First-principles data

## CrNi3 (Pmmm, #47), +1% biaxial strain in the (001) plane
MEAM (force field) results
atomic volume: 11 Å^3/atom

## arsenic(V) chloride (C2/m, #12), at 1.5 GPa
r²SCAN+D3(BJ) results
atomic volume: 24 Å^3/atom

## CuAgCdGeSe2Te2 (P1, #1)
PET-MAD-S 1.6 (machine-learned potential) results
atomic volume: 27 Å^3/atom

## Y4SeO2 (R-3m, #166), +0.5% biaxial strain in the (11-20) plane
r²SCAN results
atomic volume: 20 Å^3/atom

## Zr2TiRh3 (Immm, #71), +4.5% uniaxial strain along [001]
GGA-PBEsol results
atomic volume: 17 Å^3/atom

## Rb2GeBr2I2 (I4/mmm, #139), -2% biaxial strain in the (001) plane
GGA-PBEsol results
atomic volume: 37 Å^3/atom

## h-zirconium ruthenium phosphide (P-62m, #189)
GGA-PBEsol results
atomic volume: 15 Å^3/atom

## TaW7 (Cmmm, #65)
PET-MAD-S 1.6 (machine-learned potential) results
atomic volume: 16 Å^3/atom

## C16H11IS (P1, #1)
r²SCAN+D3(BJ) results
atomic volume: 11 Å^3/atom

## SrAu4In2 (I4/mmm, #139)
HSE results
atomic volume: 22 Å^3/atom

## Ba2Sc2P2O (I4/mmm, #139)
r²SCAN-L results
atomic volume: 27 Å^3/atom

## hafnium(IV) oxide (Pca21, #29)
HSE results
atomic volume: 11 Å^3/atom
experiment: HfO2 (P21/c): volume = 11.53 Å³/atom (diffraction)

## NbO2 (C2/m)
SevenNet-l3i5 (machine-learned potential) results
atomic volume: 14 Å^3/atom
experiment: NbO2 (I41/a): volume = 11.69 Å³/atom (diffraction)

## yttrium selenide fluoride (C2/m, #12)
SCAN+rVV10 results
atomic volume: 21 Å^3/atom
experiment: YSeF (Pnma): volume = 21.28 Å³/atom (diffraction)

## La5Bi4As (Immm, #71)
SevenNet-0 (machine-learned potential) results
atomic volume: 35 Å^3/atom

## NiAg5In4 (C2/m, #12), -1.2% biaxial strain in the (001) plane
HSEsol results
atomic volume: 20 Å^3/atom

## neptunium (P4/nmm, #129), +1.2% biaxial strain in the (001) plane
SOGGA11 results
atomic volume: 17 Å^3/atom
experiment: unstrained Np (Pnma): volume = 19.22 Å³/atom (diffraction)

## caesium uranate (Cmmm, #65)
SevenNet-l3i5 (machine-learned potential) results
atomic volume: 28 Å^3/atom

## La2S2HF (P-6m2, #187)
GGA-PBEsol results
atomic volume: 18 Å^3/atom

## Zn3Cu2O5 (Immm, #71)
r²SCAN results
atomic volume: 10 Å^3/atom

## LiTaO3 (R-3c)
mBEEF results
atomic volume: 10 Å^3/atom
experiment: LiTaO3 (R3c): volume = 10.56 Å³/atom (diffraction)

## W4Ru5Ag (C2/m, #12)
r²SCAN results
atomic volume: 15 Å^3/atom

## Ru3ZnSi2 (P4/mmm, #123), at 9 GPa
GGA-PBEsol results
atomic volume: 12 Å^3/atom

## BeTiIrGa (F-43m, #216)
SCAN results
atomic volume: 13 Å^3/atom

## Co2P (I4/mmm)
HSEsol results
atomic volume: 11 Å^3/atom
experiment: Co2P (Pnma): volume = 10.92 Å³/atom (diffraction)

## SeS (P1), +2% biaxial strain in the (001) plane
r²SCAN+D3(BJ) results
remark: doubtful: it relaxed to a cell whose proportions differ from the given one's by over 8%
atomic volume: 27 Å^3/atom

## Na2AlBO4 (I-4, #82)
GGA-PBEsol results
atomic volume: 10 Å^3/atom

## Mg3LiAg2 (P4/mmm)
WC results
atomic volume: 18 Å^3/atom

## Sc5Rh4Cu (P4/mmm, #123)
r²SCAN results
atomic volume: 17 Å^3/atom

## TaW4Cr4 (I4/mmm, #139), at 3 GPa
PET-MAD-S 1.6 (machine-learned potential) results
atomic volume: 14 Å^3/atom

## Y4PdAu2Zn (R-3m, #166), -1% uniaxial strain along [11-20]
r²SCAN results
atomic volume: 22 Å^3/atom

## C3H9ClSi (P21/m, #11), +1% biaxial strain in the (100) plane
PET-OMat-S+D3(BJ) (machine-learned potential) results
atomic volume: 11 Å^3/atom
experiment: unstrained C3H9ClSi (P21/m): volume = 11.72 Å³/atom (157 K, diffraction)